First-principles data

We ran DFT (r2SCAN) on Fe(Co) in CoLi₂Cl₄ in Cmmm, No. 65 (1 of 4 replaced) and found that its calculated largest gap near E_F is 0.506 eV and its calculated energy gap between occupied and unoccupied states is 0.258 eV. We ran DFT (PBEsol) on the (112̄0) facet of WC-type MoP (4.8-Å-thick slab) (remark: doubtful) and found that its density of electronic states g(E) within roughly 0.2 eV on either side of the Fermi level is 0.405 states/eV per atom. We ran MACE-MPA-0 (machine-learned potential) on In₂TlP₃ in P3m1, No. 156 and found that its atomic volume is 27 Å^3/atom. When a two-dimensional structure of ordered NiSe₀.₅Te₀.₅ in R3m, No. 160 (1-layer) is calculated with optB88-vdW (remark: doubtful: it includes the strain energy of another functional's geometry), the heat of formation is 0.1 eV per atom. When wakefieldite (VYO₄) is calculated with DFT (PBEsol), the atomic volume is 13 Å^3/atom. As measured, VYO4 (I41/amd) has a volume of 13.28 Å³/atom (diffraction). We ran SevenNet-l3i5+D3(BJ) (machine-learned potential) on Si(Ga) (site 1 of 3) in ordered In₀.₂₅Ga₀.₇₅S in P3m1, No. 156 (1 of 12 replaced) and found that its substitution energy E_sub is 0.5 eV. When the (010) facet of ordered Hf₀.₅Ti₀.₅O₂ in P2₁/m, No. 11 (5.5-Å-thick slab) is calculated with SCAN (remark: doubtful: the cell's symmetry or starting geometry may have kept it from a lower structure), the ionization energy is 7.7 eV. When Cu₄AgCo₂ in C2/m, No. 12 is calculated with DFT (PBE), the magnetic moment per atom is 0.5 μB/atom. When Al₅GaAs₆ in Pmm2, No. 25 is calculated with DFT (PBEsol) (remark: doubtful: it includes the strain energy of another functional's geometry), the heat of formation is -0.4 eV per atom. We ran DFT (r2SCAN) on neutral Vac(S) (site 2 of 3) in Na₆S₅O in P31m, No. 157 (36-atom host supercell) and found that its average outward displacement of the defect's nearest neighbors is -1.285 Å and its maximum host-atom displacement is 1.285 Å. When a neutral Li interstitial in GaAl3O6 in R3 (40-atom cell, from the pure elements) is calculated with SevenNet-l3i5 (machine-learned potential), the E_form is 0.5 eV. We ran DFT (PBEsol) on the (112̄0) facet of NiAs-type BiPt in P6₃/mmc, No. 194 (4.4-Å-thick slab) and found that its work function is 3.6 eV. When SnGeSi in Cm is calculated with DFT (PBE), the atomic volume is 26 Å^3/atom. We ran hybrid DFT (HSE06) on Cr(W) in MoWS₃Se in P3m1, No. 156 (1 of 4 replaced) (remark: doubtful) and found that its calculated largest gap near E_F is 1.067 eV and its calculated energy gap between occupied and unoccupied states is 1.067 eV. We ran DFT (r2SCAN) on the (001) facet of scheelite NbLaO₄ (5.9-Å-thick slab) and found that its mean distance to the closest neighbouring atom is 1.944 Å, its slab thickness between the outermost nuclei is 4.619 Å and its shortest interatomic distance d_min is 1.823 Å. When MnNiAs2O6 in R3m is calculated with PET-OMat-S (machine-learned potential), the B_0 is 76 GPa. We ran DFT (PBEsol) on neutral Vac(Ge) in GeSi₂N₄ in Cc, No. 9 (28-atom host supercell) and found that its average outward displacement of the defect's nearest neighbors is 0.016 Å and its maximum host-atom displacement is 0.104 Å. When the (100) facet of rutile VO₂ in P4₂/mnm, No. 136 (9.1-Å-thick slab) is calculated with DFT (PBE), the work function is 5.6 eV. Experiment gives VO2 (P21/c) a work function of 4.81 eV. We ran DFT (PBEsol) on a neutral O vacancy in La2O3 in P6/mmm (under +2% of biaxial strain in the (0001) plane, 30-atom cell, La-rich) and found that its E_form is 0.4 eV. We ran DFT (PBE) on the (001) facet of IrWO₄ in P2₁/c, No. 14 (7.8-Å-thick slab) and found that its density of electronic states g(E) within roughly 0.2 eV on either side of the Fermi level is 0.434 states/eV per atom. We ran DFT (PBEsol) on As(Sb) in AlSb in F4̄3m, No. 216 (1 of 16 replaced) and found that its calculated largest gap near E_F is 1.100 eV and its calculated energy gap between occupied and unoccupied states is 1.100 eV. In the lab, undoped AlSb (F-43m) shows a band gap of 1.63 eV (300 K, bulk). We ran HSE06@PBE on the (112̄0) facet of CdMgSSe in P3m1, No. 156 (8.3-Å-thick slab) and found that its ionization energy is 6.9 eV. We ran rev-vdW-DF2 on the (112̄0) facet of ordered Si₁.₅Sn₀.₅C in P3m1, No. 156 (5.3-Å-thick slab) and found that its work function is 4.8 eV. When the (100) facet of PbMg in Pmma, No. 51 (8.0-Å-thick slab) is calculated with DFT (PBEsol), the γ_surf is 0.5 J/m^2.